First-principles data

Calculations on cubic SiB₆ (Pm3̄m, no. 221) with HSE06+D3 (remark: D3 may have made this false) yield an E_f of 0.49 eV/atom. As measured, SiB6 (phase not stated) has a formation enthalpy of -122 kJ/mol. Calculations on Tl3AsS4 (Pnma) with PBE+D3 (remark: D3 may have made this false) yield an a of 9.058 Å, a lattice constant b of 11.086 Å and a c of 9.373 Å. Experiment gives it a = 8.894, b = 10.855, c = 9.079 Å (diffraction, on the paper's own axes). Calculations on 1T-ZrS₂ with PBE+D3 (remark: without LO-TO splitting) yield a highest optical phonon frequency at Γ of 323 cm^-1. In experiments on it, the highest zone-centre phonon is 334 cm⁻¹ (1T trigonal, 300 K, micro-Raman spectroscopy). Calculations on cubic SiI₄ (Pa3̄, no. 205) with vdW-DF2 yield an E_f of -0.31 eV/atom. Experiment gives it a formation enthalpy of -189.5 kJ/mol (298 K). Calculations on AlO(OH) (Pmn21) with MS2 yield an E_f of -2.34 eV/atom. When AlO(OH) (boehmite, Cmcm) is measured, the formation enthalpy is -236.2 kcal/mol. With HSEsol, we obtain for Heusler Rh2MnSn (Fm-3m) an E_f of -0.83 eV/atom. Calculations on monoclinic Ga₄SnSe₇ (Pc, no. 7) (geometry: r2SCAN-rVV10) with G₀W₀@r2SCAN, plus r2SCAN's shift by spin-orbit coupling yield a calculated E_gap of 2.99 eV. Experiment gives Ga4SnSe7 (Pc) a band gap of 2.55 eV. Calculations on Rh with revPBE+D3 yield an a of 3.776 Å. As measured, it has a = 3.8 Å (fcc, 298 K). With r2SCAN+D4, we obtain for DyNiSb (F-43m) an a of 6.289 Å. When it is measured, a = 6.298 Å (MgAgAs type (half-Heusler)). Calculations on tetragonal BaMn₂As₂ (I4/mmm, no. 139) with r2SCAN yield a longitudinal elastic wave velocity of 3.98 km s⁻¹, a speed of sound (shear) of 2.29 km s⁻¹ and a θ_Debye of 263 K. Experiment gives BaMn2As2 (I4/mmm) a Debye temperature of 246 K (tetragonal ThCr2Si2-type, calorimetric, low-temperature heat capacity). With PBE, we obtain for K2ReH9 (P-62m) an a of 9.601 Å and a c of 5.608 Å. When it is measured, a = 9.607, c = 5.508 Å (diffraction). With r2SCANh, we obtain for Sm4GaSbS9 (Aea2) (remark: 4f levels left out) a calculated E_gap of 3.15 eV. Experimentally, it has a band gap of 2.23 eV (orthorhombic). With optB86b-vdW, we obtain for fayalite (Fe₂SiO₄) (remark: in its own antiferromagnetic order) a magnetization M of 0.00 μB/atom. With vdW-DF-cx, we obtain for monoclinic Pb₃BiV₃O₁₂ (Cc, no. 9) an E_f of -1.99 eV/atom. Calculations on Hf2InC MAX phase (P63/mmc) with rev-vdW-DF2 yield an a of 3.310 Å and a c of 14.761 Å. Experimentally, Hf2InC (P63/mmc) has a = 3.3, c = 14.73 Å (MAX phase). Calculations on orthorhombic CaCl₂ (Pnnm, no. 58) with r2SCAN yield a cohesive energy (Ec) of 4.28 eV/atom. When CaCl2 (Pnnm) is measured, the cohesive energy is 290 kcal/mol, or 4.19 eV per atom (total bonding energy per mole of formula units). With r2SCAN, we obtain for CoCr₂O₄ spinel an a of 8.318 Å. Measurements on CoCr2O4 (Fd-3m) find a = 8.319 Å (spinel). Calculations on MgCu2-type CePt₂ with HSE06+D3 yield an E_f of -1.26 eV/atom. Calculations on triclinic Na₂Be₄(B₂O₅)(BO₃)₂ (P1, no. 1) with HSE06+D3 yield a mean atomic volume of 9.3 Å³/atom. With revPBE, we obtain for monoclinic B₄C (Cm, no. 8) an E_f of -0.09 eV/atom. As measured, B4C (rhombohedral, R-3m) has a formation enthalpy of -72 kJ/mol (298 K). With PBEsol, we obtain for Re3B (Cmcm) an E_f of -0.23 eV/atom. With rev-vdW-DF2, Reuss's bound, as under hydrostatic pressure, we obtain for Ca(OH)2 (P-3m1) an incompressibility of 33 GPa. Measurements on it find a bulk modulus of 39.6 GPa (trigonal portlandite (brucite group), single crystal, Brillouin spectroscopy). With r2SCANh, we obtain for tetragonal Sm₂Ti₂O₅S₂ (I4/mmm, no. 139) an a of 3.807 Å and a c of 23.101 Å. In experiments on it, a = 3.819, c = 22.964 Å (diffraction). Calculations on scheelite-type SrMoO₄ with r2SCANh (remark: of the electrons alone, at long wavelengths) yield a refractive index n of 1.83 and a double refraction of 0.000566. Measurements on it find a refractive index of 1.91 (at 589 nm).